With PBE, we obtain for Hg4S2SeTe (space group R3m) a calculated density of 7.353 g/cm3, an average nearest-neighbour interatomic distance of 2.653 angstrom, a unit-cell edge length a of 4.402 angstrom, a cell parameter along the c axis of 43.33 angstrom and a Hg-site bond length averaged over the 4 nearest neighbours of 2.704 angstrom.
Calculations on Cs2CuAsBr6 (space group P4/mmm) with PBEsol yield a calculated density of 4.946 g/cm3, an average nearest-neighbour interatomic distance of 2.832 angstrom, a unit-cell edge length a of 5.251 angstrom, a cell parameter along the c axis of 10.76 angstrom and an As-site bond length averaged over the 6 nearest neighbours of 2.634 angstrom.
With PBE, we obtain for N3 Nb1 Ti1 W1 (space group Imm2, #44) a calculated density of 9.927 g/cm3, an average nearest-neighbour interatomic distance of 2.127 angstrom, a unit-cell edge length a of 3.023 angstrom, a cell length b of 4.330 angstrom, a cell parameter along the c axis of 9.369 angstrom and a W-site bond length averaged over the 6 nearest neighbours of 2.188 angstrom.
Calculations on ZrSiSe (space group P4/nmm) with PBE yield a calculated density of 5.827 g/cm3, an average nearest-neighbour interatomic distance of 2.694 angstrom, a unit-cell edge length a of 3.611 angstrom, a cell parameter along the c axis of 8.667 angstrom and a Se-site bond length averaged over the 5 nearest neighbours of 2.869 angstrom. In experiments on ZrSiSe (P4/nmm), the density is 5.98 g/cm³ (tetragonal, X-ray density) and a = 3.63 Å (tetragonal).
Calculations on Ge1 Ir2 Pt2 Si1 (space group P3m1, #156) with PBE yield a calculated density of 15.48 g/cm3, an average nearest-neighbour interatomic distance of 2.474 angstrom, a unit-cell edge length a of 4.027 angstrom, a cell parameter along the c axis of 6.685 angstrom and an average distance from the Pt site to its first coordination shell of 2.871 angstrom.
Calculations on As2 In3 P1 (space group P63mc, #186) with PBEsol yield a calculated density of 5.327 g/cm3, an average nearest-neighbour interatomic distance of 2.592 angstrom, a unit-cell edge length a of 4.246 angstrom, a cell parameter along the c axis of 20.97 angstrom and an In-site bond length averaged over the 4 nearest neighbours of 2.608 angstrom.
With PBEsol, we obtain for potassium hexafluoroarsenate(V) (space group R-3, #148) a calculated density of 3.318 g/cm3, an average nearest-neighbour interatomic distance of 1.902 angstrom, a unit-cell edge length a of 7.401 angstrom, a cell parameter along the c axis of 7.217 angstrom and a K-site bond length averaged over the 12 nearest neighbours of 2.914 angstrom. In the lab, it shows a = 7.39 Å (single crystal, single-crystal XRD).
With PBEsol, we obtain for calcium dicarbide-III a calculated density of 2.260 g/cm3, an average nearest-neighbour interatomic distance of 1.686 angstrom, a unit-cell edge length a of 7.077 angstrom, a cell length b of 3.782 angstrom, a cell parameter along the c axis of 7.357 angstrom and a conventional unit cell angle β of 106.9 °. Experimentally, CaC2 (C2/m) has a density of 2.17 g/cm³ (III, X-ray density) and a = 7.226, b = 3.853, c = 7.376 Å (X-ray powder diffraction refinement, on the paper's own axes).
Calculations on Al1 Br2 Pb2 Pd3 (space group Imm2, #44) with rev-vdW-DF2 yield a calculated density of 7.851 g/cm3, an average nearest-neighbour interatomic distance of 2.703 angstrom, a unit-cell edge length a of 3.958 angstrom, a cell length b of 4.481 angstrom, a cell parameter along the c axis of 21.96 angstrom and an average distance from the Br site to its first coordination shell of 2.803 angstrom.
Calculations on rock-salt PbSe (space group Fm-3m) with rev-vdW-DF2 yield a calculated density of 8.091 g/cm3, an average nearest-neighbour interatomic distance of 3.085 angstrom, a unit-cell edge length a of 6.170 angstrom and a min. NN distance for Pb of 3.085 angstrom. In the lab, PbSe (Fm-3m) shows a density of 8.27 g/cm³ (theoretical (fully dense) density) and a = 6.124 Å (298 K).
With PBEsol, we obtain for manganese monophosphide (space group Pnma, #62) a calculated density of 6.226 g/cm3, an average nearest-neighbour interatomic distance of 2.242 angstrom, a unit-cell edge length a of 5.143 angstrom, a cell length b of 3.074 angstrom, a cell parameter along the c axis of 5.797 angstrom and a P-site bond length averaged over the 8 nearest neighbours of 2.371 angstrom. As measured, it has a density of 5.71 g/cm³ and a = 5.91 Å (oP8, on the paper's own axes).
With r2SCAN, we obtain for In5PAs4 (space group Cm) a calculated density of 5.382 g/cm3, an average nearest-neighbour interatomic distance of 2.611 angstrom, a unit-cell edge length a of 14.23 angstrom, a cell length b of 4.293 angstrom, a cell parameter along the c axis of 10.51 angstrom and a conventional unit cell angle β of 119.5 °.
Calculations on Zr3SiO8 (space group Cmmm) with PBEsol yield a calculated density of 5.208 g/cm3, an average nearest-neighbour interatomic distance of 1.924 angstrom, a unit-cell edge length a of 6.616 angstrom, a cell length b of 6.637 angstrom, a cell parameter along the c axis of 6.241 angstrom and a Zr-site bond length averaged over the 6 nearest neighbours of 2.092 angstrom.
Calculations on Ga4PSb3 (space group Pmm2) with r2SCAN yield a calculated density of 5.294 g/cm3, an average nearest-neighbour interatomic distance of 2.514 angstrom, a unit-cell edge length a of 4.217 angstrom, a cell length b of 8.443 angstrom, a cell parameter along the c axis of 5.948 angstrom and a Ga-site bond length averaged over the 4 nearest neighbours of 2.585 angstrom.
With LDA, we obtain for Be3 Cd1 S1 Se3 (space group R3m, #160) a calculated density of 4.631 g/cm3, an average nearest-neighbour interatomic distance of 2.218 angstrom, a unit-cell edge length a of 7.437 angstrom, a cell parameter along the c axis of 9.172 angstrom and a Be-site bond length averaged over the 4 nearest neighbours of 2.222 angstrom.
With r2SCAN, we obtain for K1 Mg1 Nb1 O6 W1 (space group F-43m, #216) a calculated density of 5.862 g/cm3, an average nearest-neighbour interatomic distance of 2.126 angstrom, a unit-cell edge length a of 7.906 angstrom and a Mg-site bond length averaged over the 12 nearest neighbours of 2.795 angstrom.
With PBE+D3(BJ), we obtain for ordered InSe0.5S0.5 (space group Cm, #8) a calculated density of 5.744 g/cm3, an average nearest-neighbour interatomic distance of 2.607 angstrom, a unit-cell edge length a of 8.847 angstrom, a cell length b of 8.108 angstrom, a cell parameter along the c axis of 11.76 angstrom and a conventional unit cell angle β of 110.9 °.
With PBE, we obtain for C4 Hf1 Ta3 (space group Pmmm, #47) a calculated density of 13.89 g/cm3, an average nearest-neighbour interatomic distance of 2.244 angstrom, a unit-cell edge length a of 3.192 angstrom, a cell length b of 4.507 angstrom, a cell parameter along the c axis of 6.391 angstrom and a Hf-site bond length averaged over the 6 nearest neighbours of 2.273 angstrom.
With PBE, we obtain for rocksalt indium monoarsenide a calculated density of 6.627 g/cm3, an average nearest-neighbour interatomic distance of 2.875 angstrom, a unit-cell edge length a of 5.751 angstrom and a min. NN distance for In of 2.875 angstrom. Experimentally, InAs (F-43m) has a density of 5.66 g/cm³ (given as specific gravity).
With PBEsol, we obtain for Nb3PtSi4 (space group Pm) a calculated density of 8.078 g/cm3, an average nearest-neighbour interatomic distance of 2.478 angstrom, a unit-cell edge length a of 5.095 angstrom, a cell length b of 3.784 angstrom, a cell parameter along the c axis of 6.297 angstrom and a conventional unit cell angle β of 97.08 °.
Calculations on ordered ZnS0.5Se0.5 (space group R3m, #160) with PBE yield a calculated density of 4.600 g/cm3, an average nearest-neighbour interatomic distance of 2.388 angstrom, a unit-cell edge length a of 3.951 angstrom, a cell parameter along the c axis of 19.37 angstrom and a min. NN distance for Zn of 2.355 angstrom.
With PBE, we obtain for Al2 Ga1 Pt1 Ru2 (space group Cmmm, #65) a calculated density of 10.35 g/cm3, an average nearest-neighbour interatomic distance of 2.590 angstrom, a unit-cell edge length a of 4.242 angstrom, a cell length b of 12.69 angstrom, a cell parameter along the c axis of 3.107 angstrom and a Ru-site bond length averaged over the 14 nearest neighbours of 2.796 angstrom.
Calculations on Al1 C2 Ge1 Zr4 (space group P-6m2, #187) with PBE yield a calculated density of 5.959 g/cm3, an average nearest-neighbour interatomic distance of 2.471 angstrom, a unit-cell edge length a of 3.330 angstrom, a cell parameter along the c axis of 14.17 angstrom and a Ge-site bond length averaged over the 12 nearest neighbours of 3.124 angstrom.
Calculations on cubic perovskite lead metastannate (relaxed from Pmmm) with PBEsol yield a calculated density of 9.173 g/cm3, an average nearest-neighbour interatomic distance of 2.207 angstrom, a unit-cell edge length a of 4.075 angstrom and a min. NN distance for Pb of 2.882 angstrom. Experimentally, PbSnO3 (phase not stated) has a density of 8.1 g/cm³.
Calculations on As6 Ga7 Sb1 (space group R3m, #160) with PBEsol yield a calculated density of 5.347 g/cm3, an average nearest-neighbour interatomic distance of 2.460 angstrom, a unit-cell edge length a of 4.052 angstrom, a cell parameter along the c axis of 69.42 angstrom and a Ga-site bond length averaged over the 4 nearest neighbours of 2.481 angstrom.
With PBEsol, we obtain for Cd6 S1 Se3 Te2 (space group P3m1, #156) a calculated density of 7.106 g/cm3, an average nearest-neighbour interatomic distance of 2.825 angstrom, a unit-cell edge length a of 4.019 angstrom, a cell parameter along the c axis of 20.02 angstrom and an average distance from the Cd site to its first coordination shell of 2.866 angstrom.
Calculations on C2 Nb1 Ti1 (space group P4/mmm, #123) with PBEsol yield a calculated density of 6.517 g/cm3, an average nearest-neighbour interatomic distance of 2.187 angstrom, a unit-cell edge length a of 3.099 angstrom, a cell parameter along the c axis of 4.373 angstrom and a Ti-site bond length averaged over the 6 nearest neighbours of 2.190 angstrom.
Calculations on nickel diselenide (space group Pa-3, #205) with LDA yield a calculated density of 7.460 g/cm3, an average nearest-neighbour interatomic distance of 2.391 angstrom, a unit-cell edge length a of 5.778 angstrom and a Ni-site bond length averaged over the 6 nearest neighbours of 2.391 angstrom. In the lab, it shows a density of 6.795 g/cm³ (cubic, 293 K, X-ray cell volume) and a = 5.991 Å (penroseite).
With PBE+D3(BJ), we obtain for ordered AlSe0.625S0.375 (space group P3m1, #156) a calculated density of 3.146 g/cm3, an average nearest-neighbour interatomic distance of 2.400 angstrom, a unit-cell edge length a of 3.662 angstrom, a cell parameter along the c axis of 32.13 angstrom and an Al-site bond length averaged over the 4 nearest neighbours of 2.442 angstrom.
With PBE, we obtain for Al1 N6 Sc5 (space group P31m, #157) a calculated density of 3.565 g/cm3, an average nearest-neighbour interatomic distance of 2.061 angstrom, a unit-cell edge length a of 6.326 angstrom, a cell parameter along the c axis of 4.512 angstrom and a Sc-site bond length averaged over the 4 nearest neighbours of 2.159 angstrom.
Calculations on Al4 Pr1 Y1 (space group F-43m, #216) ((001) biaxial strain, ε = -2%) with PBE yield a calculated density of 4.608 g/cm3, an average nearest-neighbour interatomic distance of 2.914 angstrom, a min. Al–1NN distance of 2.752 angstrom, a longest Al–neighbour distance in the first coordination sphere of 2.804 angstrom and an εzz (z normal to the (001) plane) of 1.012 %.
Calculations on gamma-copper monobromide (space group F-43m, #216) (uniaxial strain ε = +0.8% along [110]) with PBEsol yield a calculated density of 5.449 g/cm3, an average nearest-neighbour interatomic distance of 2.421 angstrom, a min. Cu–1NN distance of 2.421 angstrom, a longest Cu–neighbour distance in the first coordination sphere of 2.422 angstrom and a mean transverse strain ε_trans of -0.314 %. Experimentally, unstrained CuBr (F-43m) has a density of 5.05 g/cm³.